Formula  Space group  Case  Theory  Remark  Result  experiment
SnTaNbO6  Cm  -0.5% biaxial strain in the (001) plane  r2SCAN meta-GGA  -  strain energy 0.415 meV/atom; mean in-plane stress σ∥ (positive = tensile) -0.902 GPa  -
Al2NP  Cm  -  TM  -  formation energy -0.78 eV atom⁻¹  -
ZrCuSiAs-type LaZnAsO  -  -  r2SCAN meta-GGA  -  unit cell dimension a 4.090 angstrom; c-axis lattice parameter 9.108 angstrom; D_calc 6.434 g/cm^3; average nearest-neighbor distance ⟨dNN⟩ 2.469 angstrom  a = 4.096, c = 9.07 Å (single crystal, single-crystal X-ray diffraction)
Ag2CoAl3  P4/mmm  -  r²SCAN+SOC  -  calculated energy band gap 0.00 eV  -
Li4SSe  P4/mmm  -  DFT-LDA  -  elastic modulus C13 22.69 GPa; elastic modulus C33 82.21 GPa; elastic modulus C44 33.13 GPa; Poisson's ratio (Voigt–Reuss–Hill average) 0.201; polycrystalline P-wave velocity 5.893 km s⁻¹; transverse sound velocity vt of the polycrystalline aggregate 3.607 km s⁻¹  -
NaYOsH6  F-43m  -  DFT-LDA  -  ε∞ (isotropic average) 5.429; n_avg (long-wavelength limit, mean over directions) 2.330; refractive index difference ne − no 0.000  -
RhSn  P6_3/mmc  -  PET-MAD-S 1.6 (machine-learned potential)  -  lowest optical phonon frequency at Γ (imaginary shown as negative) 137.2 1/cm  -
gray antimony (Sb)  -  +2.25% shear deformation between [1-100] and [0001]  DFT (PBEsol)  -  mean density of states in a window of roughly ±0.2 eV centred on EF 0.074 states/eV per atom; strain energy 1.815 meV/atom; shear component of the stress tensor 0.858 GPa  -
Ca5VO6  C2/m  uniaxial strain ∥ [010]: +2%, transverse dimensions constant  r2SCAN meta-GGA  not the ground state  net magnetization 0.25 μB per atom  -
CaCu2SiO4  I-42m  -  PBEsol+U+D4  doubtful: it relaxed to a cell whose proportions differ from the given one's by over 8%  orientationally averaged effective hole mass (harmonic average) 1.708 m_0; Hill-averaged shear modulus GH 29.79 GPa; polycrystalline Young's modulus (Hill) 81.94 GPa; elastic modulus C11 196.2 GPa; elastic modulus C12 122.8 GPa  -
RbLi2BiCl6  R-3  -  r²SCAN+D4  doubtful: it includes the strain energy of another functional's geometry  formation energy -1.80 eV atom⁻¹  -
Mg2SeTe  R-3m  -  WC  without LO-TO splitting  highest Γ-point phonon frequency 309 1/cm  -
Ga2Al4P3N3  P3m1  -  DFT-LDA  doubtful: it includes the strain energy of another functional's geometry  formation energy -0.80 eV atom⁻¹  -
RuPt2CuAl2  P-4m2  -  r²SCAN+SOC  -  atomic volume 16.6 Å3/atom  -
IrAu3  I4/mmm  lattice fixed to that of IrPt3  WC  -  mean density of states in a window of roughly ±0.2 eV centred on EF 0.987 states/eV per atom; mean magnitude of the group velocity on the Fermi surface 3.163 10⁵ m/s  -
SrWS4  I4_1/a  -  PET-OMat-S (machine-learned potential)  -  elastic modulus C44 10.85 GPa; Poisson's ratio (Voigt–Reuss–Hill average) 0.354; polycrystalline P-wave velocity 3.272 km s⁻¹; transverse sound velocity vt of the polycrystalline aggregate 1.554 km s⁻¹; Debye temperature ΘD from the average sound velocity 173.9 K  -
MgCdSn2P4  I-4  -  PET-OMAD-S (machine-learned potential)  -  Hill-averaged shear modulus GH 28.20 GPa; polycrystalline Young's modulus (Hill) 73.04 GPa; elastic modulus C11 82.89 GPa; elastic modulus C12 46.79 GPa; elastic modulus C13 47.76 GPa; elastic modulus C33 84.44 GPa  -
Rb4NaH5  R-3m  -  DFT (PBEsol)  -  K0 14 GPa  -
Fe6Co2NiSi3  Imm2  -  HSE12  -  atomic volume 11.5 Å3/atom  -
Zr6N  P-31m  -  HSE06 hybrid DFT  -  calculated energy band gap 0.00 eV  -
GaAl2N3  Imm2  -  r2SCAN meta-GGA  -  ε∞ (isotropic average) 4.608; n_avg (long-wavelength limit, mean over directions) 2.147  GaAl2N3 (alloy, P63mc): refractive index 2.174 (film, in the basal plane, prism coupling at 632.8 nm)
CaLaPt4  F-43m  -  HSE03  -  mean density of states in a window of roughly ±0.2 eV centred on EF 0.681 states/eV per atom  -
TiFeCoGa  F-43m  lattice fixed to that of TiFeCoAl  r2SCAN meta-GGA  -  average nearest-neighbor distance ⟨dNN⟩ 2.495 angstrom; average nearest-neighbor distance at the 8-coordinate Ga site 2.495 angstrom  -
BTeF  P3m1  -  r²SCAN+rVV10  -  calculated energy band gap 2.14 eV  -
Sc2SnSe  R-3m  lattice fixed to that of Sc2GeSe  DFT (PBEsol)  without LO-TO splitting  highest Γ-point phonon frequency 290 1/cm  -
Ba3Sr4O7  Immm  uniaxial strain ∥ [001]: -3.6%, transverse dimensions constant  HSE06 hybrid DFT  -  calculated Eg^dir 3.772 eV  -
ScAlN2  Pmmn  -1.5% axial strain in the [100] direction  PBEsol on HSE06 bands with spin–orbit coupling  -  300 K electron mobility averaged over x, y and z 150.7 cm2/V·s; electron mobility along the stress direction at 300 K 150.2 cm2/V·s; mean transverse electron mobility (⊥ to the loading axis, 300 K) 151.0 cm2/V·s; μh (300 K, directional average) 118.5 cm2/V·s; hole mobility along the stress direction at 300 K 84.57 cm2/V·s; average hole mobility perpendicular to the stress at 300 K 135.4 cm2/V·s  -
perovskite gadolinium scandium oxide  -  -2% axial strain in the [001] direction  r2SCAN meta-GGA  -  atomic volume 12.4 Å3/atom  unstrained GdScO3 (Pnma): volume 12.47 Å³/atom (diffraction)
Nb2Mo3Al  R-3m  -  HSE06 hybrid DFT  -  mean density of states in a window of roughly ±0.2 eV centred on EF 0.342 states/eV per atom  -
Sn4SSeTe2  R3m  +3.6% biaxial strain in the (11-20) plane, other dimensions held  DFT (PBEsol)  -  mean in-plane stress σ∥ (positive = tensile) 2.666 GPa  -
Ca3NbN3  Cmcm  -  DFT (PBEsol)  doubtful  ε∞ (isotropic average) 10.92; n_avg (long-wavelength limit, mean over directions) 3.304  -
δ-Sb2Te  -  -  r²SCAN+D3(BJ)  -  atomic volume 31.7 Å3/atom  -